Computed values

GGA-PBEsol gives wurtzite CdTe in P63mc a calculated Eg of 0.7 eV. Measurements on CdTe (P63mc) find a band gap of 1.47 eV (film, UV-Vis absorption).